First-principles data

HSE06 gives CuAu-ordered CuInS2 (P-4m2) (+1% biaxial strain in the (001) plane) a theoretical VBM–CBM gap of 1.13 eV. As measured, unstrained CuInS2 (chalcopyrite, I-42d) has a band gap of 1.5 eV (298 K).
GW (G₀W₀@HSE06) predicts that CsPdO6Br (P312, No. 149) has a theoretical VBM–CBM gap of 4.01 eV.
LAK gives GeSi5C6 (R3) a theoretical VBM–CBM gap of 3.18 eV.
M05-2X predicts that ScSbSeTe2 (C2/m) has a theoretical VBM–CBM gap of 3.46 eV.
AM05 predicts that MoNiCu (I4mm, No. 107) has a theoretical VBM–CBM gap of 0.00 eV.
PBEsol gives In2SbAs (P4/mmm, No. 123) a theoretical VBM–CBM gap of 0.00 eV. Measurements on InAs0.50Sb0.50 (alloy, zinc blende, F-43m) find a band gap of 0.11 eV (film, 5 K, magneto-infrared transmission).
HSE06 predicts that MgCd3S2Se2 (R3m, No. 160) (+2% biaxial strain in the (0001) plane, other dimensions held) has a theoretical VBM–CBM gap of 1.00 eV.
HSEsol gives AsTe (I4/mmm, No. 139) a theoretical VBM–CBM gap of 0.00 eV.
vdW-DF3-opt1 gives SNF (P-42_1c, No. 114) a theoretical VBM–CBM gap of 3.19 eV.
DD-r²SCANH predicts that MgCd3Zn2Se6 (P3m1) has a theoretical VBM–CBM gap of 2.30 eV.
HSE06+D3(BJ) gives Ge2SnS3Se3 (P3m1, No. 156) a theoretical VBM–CBM gap of 0.54 eV.
BEEF-vdW gives ScAs3Se2Te4 (R3m, No. 160) a theoretical VBM–CBM gap of 0.45 eV.
HSE06 gives Y4C2SSe (P-6m2, No. 187) (remark: doubtful) a theoretical VBM–CBM gap of 0.55 eV.
GW (G₀W₀@PBE) predicts that CaPbTe2 (R-3m, No. 166) has a theoretical VBM–CBM gap of 2.10 eV.
HSE06 predicts that Sc3IrGaAl2Ge2 (Amm2, No. 38) has a theoretical VBM–CBM gap of 0.00 eV.
LDA gives Ag2Ga2SSe3 (C2) a theoretical VBM–CBM gap of 0.32 eV.
r²SCAN+SOC gives BaAgPSe3 (P2_1/m, No. 11) a theoretical VBM–CBM gap of 0.00 eV.
HSE06 gives Ca2GeSe3 (P-3m1, No. 164) (on the lattice of Ca2SnSe3) a theoretical VBM–CBM gap of 2.22 eV.
GW (G₀W₀@HSE06) predicts that 2H-WTe2 (P63/mmc) (+1.6% biaxial strain in the (0001) plane) has a theoretical VBM–CBM gap of 1.10 eV. Measurements on WTe2 (1T', 6-layer polytype) find a band gap of 0.06 eV (quantum spin Hall monolayer on bilayer graphene/6H-SiC, scanning tunneling spectroscopy).
rSCAN predicts that yttrium vanadate (P4/nbm, No. 125) has a theoretical VBM–CBM gap of 2.57 eV. As measured, YVO4 (I41/amd) has a band gap of 3.5 eV.
GLLB-SC predicts that MgHgS2 (P3m1, No. 156) has a theoretical VBM–CBM gap of 1.86 eV.
HSE06 predicts that Al2BP2As (P3m1) (-1.5% biaxial strain in the (10-10) plane) has a theoretical VBM–CBM gap of 1.65 eV.
B3PW91 predicts that In2Si2S3O3 (P1, No. 1) (-1% uniaxial strain along [001]) has a theoretical VBM–CBM gap of 3.05 eV.
LDA predicts that PdAu2Sn4 (R-3m) has a theoretical VBM–CBM gap of 0.00 eV.